W2CoAl3 in R-3m by OFR2 -> calculated bandgap energy 0.00 eV
hexagonal CdAg$_{3}$ in P6$_{3}$/mmc, constrained to the PdAg$_{3}$ lattice by GGA-PBEsol -> calculated bandgap energy 0.00 eV
rhombohedral Fe$_{2}$Sb$_{3}$ in R$\bar{3}$c by HSE12 -> calculated bandgap energy 0.00 eV
InB4NP4 in R3m by MACE-MPA-0 (machine-learned potential) (remark: without LO-TO splitting) -> highest Γ-point phonon frequency 790 cm⁻¹
monoclinic SbCl$_{5}$ in P2$_{1}$/c by optB88-vdW -> calculated direct band gap 1.601 eV
orthorhombic EuZn in Pnma, constrained to the EuAg lattice by r²SCAN -> longitudinal sound speed in the polycrystalline material 2.544 km s⁻¹, v$_{t}$ (polycrystal) 1.313 km s⁻¹, elastic-constant Debye temperature T$_{D}$ 142.8 K
CsRb2RhO4 in I-4m2 by LAK (remark: doubtful: it includes the strain energy of another functional's geometry) -> ΔH$_{f}$ -1.30 eV/atom
Hf4NbN4 in I4/m by PET-MAD-S 1.6 (machine-learned potential) -> C$_{44}$ 109.2 GPa, Voigt-Reuss-Hill Poisson ratio ν$_{VRH}$ 0.255, longitudinal sound speed in the polycrystalline material 5.522 km s⁻¹, v$_{t}$ (polycrystal) 3.166 km s⁻¹, elastic-constant Debye temperature T$_{D}$ 450.0 K
tetragonal ZrNbSi$_{2}$Bi$_{2}$ in P4mm, uniaxial [001] strain of -2.4% by vdW-DF-cx (remark: doubtful) -> near-Fermi-level density of states (DOS, window half-width ≈ 0.2 eV) 0.329 states/eV per atom
cubic Pd$_{4}$Mg$_{3}$Al in Im$\bar{3}$m by GGA-PBEsol -> V/N 15.0 Å^3/atom
triclinic ordered Sn$_{1.5}$Ge$_{1.5}$Cl$_{8}$ in P1, uniaxial [100] strain of +3% by HSE -> calculated direct band gap 2.417 eV, directional harmonic mean hole mass ⟨1/m$_{h}$*⟩⁻¹ 1.078 m₀
CdHgZn2Te4 in Pm, +2.4% biaxial strain in the (001) plane by HSE -> cell length a 7.572 Å, lattice constant b 4.586 Å, c-axis lattice parameter 7.601 Å, density ρ 6.003 g/cm³, average nearest-neighbour interatomic distance 2.734 Å, minimum first-shell coordination distance d$_{min}$ of Te 2.702 Å
HfVS4 in C2/m by DFT-LDA (remark: doubtful: it includes the strain energy of another functional's geometry) -> ΔH$_{f}$ -1.27 eV/atom
hexagonal Ca$_{5}$Ir$_{3}$S$_{12}$ in P$\bar{6}$2m by HSE -> calculated bandgap energy 0.00 eV
trigonal ordered ZnSe$_{0.5}$Te$_{0.5}$ in P3m1 by r²SCAN50 -> calculated direct band gap 3.905 eV; vs measured: ZnSe0.5Te0.5 (alloy, F-43m): band gap = 2.3 eV
tetragonal K$_{2}$NiCl$_{5}$ in I4mm by HISS -> maximum atom-resolved spin moment 1.016 μ_B
α-Li$_{3}$N, biaxially strained by +1% in the (0001) plane by AM05 -> calculated direct band gap 1.234 eV
hexagonal SiO$_{2}$ in P6$_{3}$22, -3% strain along [1$\bar{1}$00], no Poisson relaxation by r²SCAN -> total energy per atom referenced to zero strain 3.052 meV/atom, σ (uniaxial, tension positive) -2.173 GPa
tetragonal VAg$_{6}$In in P4/mmm by GGA-PBEsol (remark: not the ground state) -> ΔH$_{f}$ 0.14 eV/atom
rhombohedral FeNi in R$\bar{3}$m by rMS-RPBEl -> magnetization M 1.70 μB per atom; vs measured: Fe0.5Ni0.5 (alloy, Fm-3m): saturation moment per atom = 1.69 μB (experimental value quoted from Swartzendruber et al.)
orthorhombic YIn$_{2}$Ga$_{2}$P$_{5}$ in Immm by MACE-MPA-0 (machine-learned potential) -> ΔH$_{f}$ -0.26 eV/atom
rhombohedral ordered Cd$_{0.25}$Hg$_{0.75}$S in R3m by PBE0 -> calculated bandgap energy 1.21 eV
trigonal GaPbIO$_{6}$ in P312 by r²SCAN -> cell length a 5.157 Å, c-axis lattice parameter 5.430 Å, density ρ 6.636 g/cm³, average nearest-neighbour interatomic distance 1.973 Å
triclinic C$_{10}$H$_{8}$BrNO$_{2}$S in P$\bar{1}$ by rVV10 -> lowest zone-center optical phonon frequency (negative if imaginary) 41.82 cm⁻¹